According to r²SCAN, YAH (yttrium orthoaluminate) has a formation enthalpy of -3.5 eV atom⁻¹. Experiment gives YAlO3 (perovskite, Pnma) a formation enthalpy of -1813.4 kJ/mol (298 K). According to PBE+D3, chromium(II) chloride (Pnnm) (remark: D3 may have made this false; in its own antiferromagnetic order) has a total magnetic moment per atom of 0.0 μB per atom. According to vdW-DF3-opt2, Bi2CdS4 (C2/m) has a volume per atom of 24 Å3/atom. According to HSEsol, BaSn5 (P6/mmm) has a length of lattice vector a of 5.282 angstrom and a unit-cell edge length c of 7.127 angstrom. As measured, BaSn5 (P6/mmm) has a = 5.368, c = 7.097 Å (hexagonal, AlB2-derived variant, 300 K, powder x-ray diffraction with Si internal standard). At the optB86b-vdW level, CrOCl (Pmmn) shows a local spin moment on Cr of 2.35 μB. At the SCAN level, α-MnAs (P63/mmc) shows a local spin moment on Mn of 3.69 μB and a local spin moment on As of 0.22 μB. Measurements on it find an ordered moment of 3.5 μB (NiAs type, powder, for Mn, 130 K, magnetic form factor extrapolated to zero scattering vector, neutron diffraction) and an ordered moment of 0.23 μB (NiAs type, for As, antiparallel to Mn moment, ferromagnetic state, neutron diffraction). According to HSE06, CaZn2P2 (P-3m1) has a theoretical energy gap of 1.6 eV. According to SCAN, Ba5Ta4O15 (P-3m1) has a volume per atom of 14 Å3/atom. In experiments on it, the volume is 14.23 Å³/atom (diffraction).